## Lu3Al (Pm-3m), on the lattice of La3Al
HSE12s results
computed electronic band gap: 0.0 eV

## monoclinic Ga3P2Sb (Cm)
HISS results
computed electronic band gap: 1.0 eV
measured: Ga3P2Sb (alloy, F-43m): band gap 1.7 eV (film, spectroscopic ellipsometry)

## Ba6Sr2MgCa3 (Imm2), +1.5% uniaxial strain along [100], other dimensions held
HSE06 hybrid DFT results
computed electronic band gap: 0.0 eV

## orthorhombic TiVSi2 (Pmc21)
TPSS results
computed electronic band gap: 0.0 eV